Calculated properties

## ordered Si0.5Ge0.5 (space group P4122), neutral antisite Si on the Ge sublattice (Si_Ge), 64-atom cell
DFT-r2SCAN results
calculated largest gap near EF: 0.627 eV
calculated electronic gap between occupied and empty levels: 0.627 eV
experiment: Si0.5Ge0.5 (alloy, amorphous): optical gap = 1.45 eV (film, hydrogenated a-Si,Ge:H, about 50 at.% Ge, glow discharge, Tauc plot)

## SiO2 (space group P1), Sn-for-Si substitution (Sn_Si) (site 1 of 4), 1 in 16
DFT-HSE06 results
calculated largest gap near EF: 6.273 eV
calculated electronic gap between occupied and empty levels: 6.273 eV
experiment: undoped SiO2 (α-quartz, P3121): band gap = 8.9 eV

## ordered Cd0.25Zn0.75S0.625Se0.375 (space group P3m1), neutral Zn self-interstitial (Zn_i), 48-atom cell
r2SCAN+rVV10 results
remark: doubtful: the cells may differ in a second way, such as a distortion that only some of them made, so their differences needn't come from the stated change
calculated largest gap near EF: 1.164 eV
calculated electronic gap between occupied and empty levels: 0.139 eV

## ordered In0.25Ga0.25Al0.5N (space group I-42m), neutral antisite Ga on the Al sublattice (Ga_Al), 32-atom cell
DD-RSH-CAM results
calculated largest gap near EF: 3.639 eV
calculated electronic gap between occupied and empty levels: 3.639 eV

## α-quartz GeO2 (space group P3121), Rh substituting for Ge, 16.7% Rh
DFT-HSE06 results
calculated largest gap near EF: 2.559 eV
calculated electronic gap between occupied and empty levels: 2.559 eV
total magnetization of the cell: 1 Bohr magnetons
highest spin moment of any atom: 0.560 Bohr magnetons
experiment: undoped GeO2 (hexagonal, quartz type, P3121): band gap = 6.6 eV

## TaIrSi (space group F-43m), Ge-for-Si substitution (Ge_Si), 1 in 16
GW (G0W0 from HSE06) results
calculated largest gap near EF: 1.382 eV
calculated electronic gap between occupied and empty levels: 1.382 eV

## chalcopyrite MgSiP2, W-for-Si substitution (W_Si), 1 in 10
AK13 results
calculated largest gap near EF: 1.265 eV
calculated electronic gap between occupied and empty levels: 0.473 eV
experiment: undoped MgSiP2 (I-42d): band gap = 2.2 eV

## ordered CdS0.4Se0.6 (space group I-4m2), neutral vacant Cd site (Va_Cd) (next to 4 Se), 30-atom cell
DFT-PBEsol results
calculated largest gap near EF: 0.733 eV
calculated electronic gap between occupied and empty levels: 0.000 eV

## zinc-blende BeS (space group F-43m), Rh-for-Be substitution (Rh_Be), 1 in 27
DFT-HSE06 results
remark: doubtful
calculated largest gap near EF: 1.696 eV
experiment: undoped BeS (F-43m): band gap = 5.5 eV

## BeZn4Te5 (space group R3m), Ga substituting for Zn (site 3 of 4), 1 in 16
DFT-HSE06 results
remark: doubtful
calculated largest gap near EF: 1.276 eV
total magnetization of the cell: 0.500 Bohr magnetons
highest spin moment of any atom: 0.126 Bohr magnetons

## GaVO4 (space group Pnc2)
DFT-HSE06 results
calculated largest gap near EF: 3.559 eV
calculated electronic gap between occupied and empty levels: 3.559 eV

## NaHF2 (space group Pnnm)
DFT-PBEsol results
calculated largest gap near EF: 7.143 eV
calculated electronic gap between occupied and empty levels: 7.143 eV

## Rb2K2HgP2 (space group R-3m), As-for-P substitution (As_P), 1 in 8
mTASK results
calculated largest gap near EF: 3.059 eV
calculated electronic gap between occupied and empty levels: 3.059 eV

## RbYIn2Cl6 (space group R3), S-for-Cl substitution (S_Cl) (site 2 of 2), 1 in 24
DFT-HSE06 results
calculated largest gap near EF: 1.964 eV
calculated electronic gap between occupied and empty levels: 1.004 eV
total magnetization of the cell: 1 Bohr magnetons
highest spin moment of any atom: 0.369 Bohr magnetons

## Cd2HgS2Se (space group I-4m2), Te-for-S substitution (Te_S), 1 in 10
DFT-r2SCAN results
calculated largest gap near EF: 0.654 eV
calculated electronic gap between occupied and empty levels: 0.654 eV

## rock-salt ScN (space group Fm-3m), La substituting for Sc, 1 in 16
HISS+SOC results
calculated largest gap near EF: 1.431 eV
calculated electronic gap between occupied and empty levels: 1.431 eV
experiment: undoped ScN (Fm-3m): band gap = 0.9 eV

## YRhF6 (space group R-3)
DFT-r2SCAN results
calculated largest gap near EF: 2.579 eV
calculated electronic gap between occupied and empty levels: 2.579 eV

## BPSe4 (space group P222), As-for-Se substitution (As_Se) (site 1 of 2), 1 in 32
HSE06+D3 results
calculated largest gap near EF: 1.151 eV
calculated electronic gap between occupied and empty levels: 0.912 eV
highest spin moment of any atom: 0.164 Bohr magnetons

## ScInAl2N4 (space group Pmm2), Pb substituting for Al (site 1 of 2), 1 in 8
DFT-HSE06 results
calculated largest gap near EF: 0.724 eV
calculated electronic gap between occupied and empty levels: 0.000 eV

## Ag4Te11SI4 (space group P1), middle pair
DFT-HSE06 results
calculated largest gap near EF: 1.831 eV
calculated electronic gap between occupied and empty levels: 1.831 eV
E_int of the pair (< 0 for attraction): -0.025 eV

## B4P2AsSb (space group P-4m2), neutral P vacancy, 32-atom cell
DFT-r2SCAN results
remark: doubtful: the cell, or its vacuum, may be too small for this result
calculated largest gap near EF: 0.913 eV

## BaCu3O4 (space group Cmmm), Li-for-Cu substitution (Li_Cu) (site 1 of 2), 16.7% Li
HSEsol results
remark: doubtful
calculated largest gap near EF: 1.091 eV
total magnetization of the cell: 2 Bohr magnetons
highest spin moment of any atom: 0.647 Bohr magnetons

## ordered ZnSe0.125Te0.875 (space group P3m1), neutral vacant Te site (Va_Te) (site 4 of 7), 48-atom cell
DFT-HSE06 results
calculated largest gap near EF: 1.546 eV
calculated electronic gap between occupied and empty levels: 1.546 eV

## Na3Ca3AlSb4 (space group P63mc), neutral vacant Na site (Va_Na), 44-atom cell
DD-RSH-CAM results
calculated largest gap near EF: 0.682 eV
highest spin moment of any atom: 0.068 Bohr magnetons

## ordered In0.375Al0.625N (space group Cm)
r2SCAN-L results
calculated largest gap near EF: 1.841 eV
calculated electronic gap between occupied and empty levels: 1.841 eV

## ordered Sc0.5In0.5N (space group Pm), Ga-for-In substitution (Ga_In) (site 1 of 3), 1 in 6
DFT-r2SCAN results
calculated largest gap near EF: 1.802 eV
calculated electronic gap between occupied and empty levels: 1.802 eV

## AgCNS (space group Pnnm), Se-for-S substitution (Se_S), 6.25% Se
DFT-HSE06 results
calculated largest gap near EF: 3.379 eV
calculated electronic gap between occupied and empty levels: 3.379 eV
experiment: AgCNS (C2/c): band gap = 3.4 eV (powder, nanostructure, diffuse reflectance)

## KPO2F2 (space group Pnma), As-for-P substitution (As_P), 1 in 4
DFT-HSE06 results
calculated largest gap near EF: 6.431 eV
calculated electronic gap between occupied and empty levels: 6.431 eV

## ZnSiO3 (space group Pnc2), Sb-for-Zn substitution (Sb_Zn), 1 in 8
DFT-HSE06 results
calculated largest gap near EF: 3.293 eV
calculated electronic gap between occupied and empty levels: 0.000 eV

## AgInSSe (space group I212121)
DFT-HSE06 results
calculated largest gap near EF: 1.254 eV
calculated electronic gap between occupied and empty levels: 1.254 eV

## CaAg2C2O6 (space group R-3), Na-for-Ag substitution (Na_Ag), 1 in 8
MN15 results
calculated largest gap near EF: 5.498 eV
calculated electronic gap between occupied and empty levels: 5.498 eV

## ordered Cd0.5Hg0.5S0.25Te0.75 (space group Pmm2), neutral antisite Hg on the Cd sublattice (Hg_Cd) (next to 2 S and 2 Te), 32-atom cell
r2SCAN0 results
calculated largest gap near EF: 1.401 eV
calculated electronic gap between occupied and empty levels: 1.401 eV